DFT results

TaO2 [I41/amd] by r2SCAN -> a 4.017 angstrom, lattice parameter c 8.769 angstrom, density 9.995 g cm⁻³, average nearest-neighbour interatomic distance 2.009 angstrom, smallest interatomic separation 2.009 angstrom [experiment: TaO2 (phase not stated): density 10 g/cm³ (tetragonal)]
PdAuSn2 [P-3m1] by PBEsol -> a 4.151 angstrom, lattice parameter c 5.609 angstrom, density 10.73 g cm⁻³, average nearest-neighbour interatomic distance 2.752 angstrom, smallest interatomic separation 2.735 angstrom
HfSiO4 [Cmmm] by PBEsol -> a 6.329 angstrom, unit-cell edge length b 6.501 angstrom, lattice parameter c 2.945 angstrom
Y3Sc2Al2N7 [R3m] by r2SCAN -> a 3.236 angstrom, lattice parameter c 55.07 angstrom
rhombohedral In4SiGe3O14 [R-3m, rhombohedral], Al dopant on a Ge site, 1 in 6 by PBE -> a 6.946 angstrom, lattice parameter c 16.80 angstrom, average of the 6 shortest interatomic distances from the doping site 1.924 angstrom, atomic volume change ΔΩ/Ω0 -0.090 %
CrB-type ThIr by r2SCAN -> a 3.920 angstrom, unit-cell edge length b 11.44 angstrom, lattice parameter c 4.182 angstrom
hexagonal NbMo3N4 [P-6m2, hexagonal] by PBEsol -> a 2.857 angstrom, lattice parameter c 11.34 angstrom
cubic Ag2O by PBEsol -> a 4.716 angstrom [experiment: a = 4.73 Å (cuprite type)]
MnSbS2Br [C2/m] by PBEsol -> a 12.40 angstrom, unit-cell edge length b 3.811 angstrom, lattice parameter c 9.295 angstrom, density 4.851 g cm⁻³, average nearest-neighbour interatomic distance 2.522 angstrom, interaxial angle β in the conventional cell 91.56 deg [experiment: a = 12.669, b = 3.851, c = 9.585 Å (diffraction, on the paper's own axes)]
YScGaN3 [P3m1], Ge substituting for Ga (site 1 of 2), 25% Ge by PBEsol -> a 3.213 angstrom, lattice parameter c 15.51 angstrom, average of the 6 shortest interatomic distances from the doping site 2.150 angstrom, atomic volume change ΔΩ/Ω0 -0.199 %
orthorhombic Ta2NbN3 [Amm2, orthorhombic] by PBEsol -> a 2.868 angstrom, unit-cell edge length b 2.929 angstrom, lattice parameter c 15.22 angstrom, density 12.91 g cm⁻³, average nearest-neighbour interatomic distance 2.211 angstrom, smallest interatomic separation 2.201 angstrom
monoclinic ordered NiGe0.625Si0.375 [Pm, monoclinic], Bi dopant on a Ge site (site 5 of 5), 1 in 10 by PBE -> a 5.361 angstrom, unit-cell edge length b 3.469 angstrom, lattice parameter c 11.67 angstrom, average of the 6 shortest interatomic distances from the doping site 2.603 angstrom, atomic volume change ΔΩ/Ω0 3.081 %
tetragonal CoNiSi4 [P4/mmm, tetragonal], As dopant on a Si site, under -1% of biaxial strain in the (001) plane, 6.25% As by PBEsol -> a 3.733 angstrom, lattice parameter c 5.464 angstrom, average of the 4 shortest interatomic distances from the doping site 2.338 angstrom, atomic volume change ΔΩ/Ω0 0.951 %
monoclinic Mg4CdCuO6 [P2/m, monoclinic], N dopant on an O site (site 1 of 4), 8.33% N by LDA -> a 5.261 angstrom, unit-cell edge length b 2.990 angstrom, lattice parameter c 7.478 angstrom, average of the 5 shortest interatomic distances from the doping site 2.108 angstrom, atomic volume change ΔΩ/Ω0 0.372 %
rhombohedral PtCoO2 [R-3m, rhombohedral] by LDA -> a 2.786 angstrom, lattice parameter c 17.61 angstrom, density 12.03 g cm⁻³, average nearest-neighbour interatomic distance 1.898 angstrom, average nearest-neighbor distance around Pt (CN = 2) 1.978 angstrom [experiment: a = 2.82, c = 17.8 Å (delafossite)]
trigonal ordered Cd0.5Zn0.5S [P3m1, trigonal] by PBEsol -> a 3.937 angstrom, lattice parameter c 13.07 angstrom
tetragonal ZnTi4As4Se [I4/mmm, tetragonal] by PBEsol -> a 8.738 angstrom, lattice parameter c 5.072 angstrom, density 5.450 g cm⁻³, average nearest-neighbour interatomic distance 2.500 angstrom, smallest interatomic separation 2.495 angstrom
tetragonal ZrNbC2 [P4/mmm, tetragonal], Hf dopant on a Zr site, 1 in 8 by PBE -> a 3.245 angstrom, lattice parameter c 4.581 angstrom, average of the 6 shortest interatomic distances from the doping site 2.280 angstrom, atomic volume change ΔΩ/Ω0 -0.250 %
orthorhombic BiSbSe2I2 [Pmn2_1, orthorhombic], Te dopant on a Se site (next to 1 Bi and 2 Sb), 1 in 8 by PBE+D3(BJ) -> a 4.168 angstrom, unit-cell edge length b 8.684 angstrom, lattice parameter c 10.54 angstrom, average of the 3 shortest interatomic distances from the doping site 2.948 angstrom, atomic volume change ΔΩ/Ω0 1.541 %
InGaAl2O6 [Cm] by PBEsol -> a 12.32 angstrom, unit-cell edge length b 3.067 angstrom, lattice parameter c 5.890 angstrom
VPtSi, film, in (110) orientation,, about 8 Å thick (on the ordered crystal's own axes) by PBEsol -> a 4.072 angstrom, unit-cell edge length b 5.759 angstrom, average nearest-neighbour interatomic distance 2.438 angstrom, out-of-plane distance between the outermost atoms 6.195 angstrom
Zr2AgCuSi4 [P-4m2], Pt substituting for Ag, 1 in 4 by PBEsol -> a 3.719 angstrom, lattice parameter c 9.129 angstrom, average of the 8 shortest interatomic distances from the doping site 2.545 angstrom, atomic volume change ΔΩ/Ω0 -0.265 %
alpha-cristobalite SiO2 [P41212] by LDA -> a 4.928 angstrom, lattice parameter c 6.837 angstrom, density 2.404 g cm⁻³, average nearest-neighbour interatomic distance 1.610 angstrom, smallest interatomic separation 1.610 angstrom [experiment: a = 4.971, c = 6.928 Å (296 K, diffraction), density 2.26 g/cm³ (cristobalite, X-ray density, phase in fly ash sintered at 1200 C, X-ray diffraction)]
monoclinic Fe2Ni [C2/m, monoclinic] by PBEsol -> a 12.93 angstrom, unit-cell edge length b 2.447 angstrom, lattice parameter c 4.339 angstrom, density 8.688 g cm⁻³, average nearest-neighbour interatomic distance 2.447 angstrom, interaxial angle β in the conventional cell 108.4 deg